Calculated properties

1. CaMoO3 [#140]: vdW-DF2 density of states within about 0.4 eV of the Fermi level 0.580 states/eV per atom
2. Ta6NbWC4N4 [#42], -1% uniaxial strain parallel to [010]: PBEsol density of states within about 0.4 eV of the Fermi level 0.440 states/eV per atom, energy relative to the unstrained cell 1.720 meV/atom, uniaxial stress, positive in tension -5.263 GPa
3. ZrSn3S6Te2 [#156]: r2SCAN-L density of states within about 0.4 eV of the Fermi level 0.202 states/eV per atom
4. V3Mn5Co3Zn [#156], in the unit cell of Nb3Mn5Co3Zn: r2SCAN (remark: doubtful) density of states within about 0.4 eV of the Fermi level 0.902 states/eV per atom, largest spin moment on one atom 2.608 μB
5. ZrMn6Ge6 [#191], magnetic moments in a 120° arrangement: PBEsol density of states within about 0.4 eV of the Fermi level 1.036 states/eV per atom, largest spin moment on one atom 1.554 μB, energy relative to the parallel start 165.4 meV per Mn atom [measured: ZrMn6Ge6 (P6/mmm): ordered moment 2.06 μB (for Mn, 300 K, neutron powder diffraction)]
6. CoIrSb2O8 [#2], under biaxial strain of -1.5% in the (010) plane: r2SCAN density of states within about 0.4 eV of the Fermi level 0.388 states/eV per atom, energy relative to the unstrained cell 2.734 meV/atom, mean in-plane stress, positive in tension -2.517 GPa
7. Co2Au10InSn3 [Cm], spins ferromagnetic: TM density of states within about 0.4 eV of the Fermi level 0.508 states/eV per atom, spin polarisation near the Fermi level -36.10 %, largest spin moment on one atom 1.505 μB
8. Y2FeCoGe4 [#5], C2 ordering: PBEsol density of states within about 0.4 eV of the Fermi level 0.731 states/eV per atom
9. IrNi3Pt6Al2 [P3m1]: LDA density of states within about 0.4 eV of the Fermi level 1.198 states/eV per atom
10. MnRuPt6 [#225]: PBEsol (remark: doubtful) density of states within about 0.4 eV of the Fermi level 1.034 states/eV per atom
11. InSnCu2 [#164], P-3m1-type order, 25% pairs of dissimilar atoms: HSE06 density of states within about 0.4 eV of the Fermi level 0.302 states/eV per atom
12. MnAl6 [#63], -0.8% uniaxial strain parallel to [010]: r2SCAN density of states within about 0.4 eV of the Fermi level 0.304 states/eV per atom, energy relative to the unstrained cell 0.576 meV/atom, uniaxial stress, positive in tension -1.526 GPa
13. La5Si2O12 [#12]: PBEsol density of states within about 0.4 eV of the Fermi level 0.576 states/eV per atom
14. NbMo3Se6Te2 [P3m1]: r2SCAN+D3(BJ) (remark: doubtful: the average over energy may be far from the value at the Fermi level itself, and can even change the other way) density of states within about 0.4 eV of the Fermi level 0.251 states/eV per atom
15. Nb4S6TeSe [#6]: LDA density of states within about 0.4 eV of the Fermi level 0.714 states/eV per atom
16. Ca2Co2Cu [Immm], spins up-up-down: r2SCAN density of states within about 0.4 eV of the Fermi level 0.767 states/eV per atom, spin polarisation near the Fermi level -19.21 %, largest spin moment on one atom 1.448 μB
17. ZrNbC [#164]: LDA density of states within about 0.4 eV of the Fermi level 0.760 states/eV per atom
18. HfZrSe2Te2 [P-3m1], -0.5% biaxial strain in the (0001) plane: rev-vdW-DF2 density of states within about 0.4 eV of the Fermi level 0.280 states/eV per atom, energy relative to the unstrained cell 0.511 meV/atom, mean in-plane stress, positive in tension -0.543 GPa
19. AlIn2Sb3 [#44], +2% uniaxial strain parallel to [100]: HSE06 density of states within about 0.4 eV of the Fermi level 0.289 states/eV per atom
20. cubic quadruple perovskite LaMn7O12: PBEsol density of states within about 0.4 eV of the Fermi level 0.440 states/eV per atom, spin polarisation near the Fermi level -21.13 %, largest spin moment on one atom 3.766 μB [measured: LaMn7O12 (monoclinic quadruple perovskite I2/m, C2/m): ordered moment 3.86 μB (for Mn, 1.5 K, neutron powder diffraction)]
21. IrSn [#14]: PBEsol (remark: doubtful: the average over energy may be far from the value at the Fermi level itself, and can even change the other way) density of states within about 0.4 eV of the Fermi level 0.257 states/eV per atom
22. Mo4ReS9Te [#8], under biaxial strain of -2.4% in the (001) plane: r2SCAN+D3(BJ) density of states within about 0.4 eV of the Fermi level 0.406 states/eV per atom, spin polarisation near the Fermi level 17.96 %, largest spin moment on one atom 0.502 μB
23. ordered Ta8Al0.5Ga0.5 [#12], at a pressure of 7.5 GPa: OFR2 density of states within about 0.4 eV of the Fermi level 0.936 states/eV per atom
24. V2TiReS8 [Pmm2]: r2SCAN density of states within about 0.4 eV of the Fermi level 0.198 states/eV per atom, spin polarisation near the Fermi level 51.47 %, largest spin moment on one atom 0.904 μB